Formula, Space group, Case, Functional, Remark, Result, observed
Sn2Ge2Se3Te, Pmmm, -, PET-OMat-S (machine-learned potential), -, formation energy -0.24 eV per atom, -
Ga2InPSb2, P3m1, -, PBEsol, -, formation energy -0.07 eV per atom, -
TaTiC2, #187, -, PET-MAD-S 1.6 (machine-learned potential), -, formation energy -0.19 eV per atom, -
CuCrO4 (copper(II) chromate), -, 2D sheet, PBEsol, -, formation energy -1.12 eV per atom, -
Hg2SnSe2Te, #156, P = 1.5 GPa, PBEsol, -, mean density of states in a window of roughly ±0.2 eV centred on EF 0.202 states/eV per atom, -
AgInS2 (silver indium sulfide), #156, at the lattice parameters of AgInSe2, RPBE, -, theoretical band gap Eg 0.00 eV, unstrained AgInS2 (phase not stated): band gap = 1.95 eV
Al3NAs2, I-4m2, -, PET-OMat-S (machine-learned potential), -, bulk modulus B 91 GPa, -
W2Ni3Si, P63/mmc, -1% uniaxial strain along [0001], SevenNet-l3i5 (machine-learned potential), -, cell volume per atom 12.2 Å^3/atom, -
HgMnTe2, #160, at the lattice parameters of CdMnTe2, PBEsol, doubtful: the smearing may have much effect on the result, magnetic moment per atom 1.25 μB per atom, -
cubic perovskite SrIrO3, Pm-3m, -, PBE+U, -, theoretical band gap Eg 0.00 eV, "SrIrO3 (Pnma): band gap = 0 eV (a metal, no gap)"
Ag2Se (silver selenide), #225, -, PW91, -, longitudinal acoustic velocity (polycrystalline average) 3.039 km/s; S-wave velocity of the polycrystalline material 0.770 km/s; θD from the mean sound velocity 92.52 K, Ag2Se (P212121): Debye temperature = 141 K (298 K)
HfSeTe, #187, ε_biax = -0.5% in the (0001) plane, rev-vdW-DF2, -, cell volume per atom 27.1 Å^3/atom, -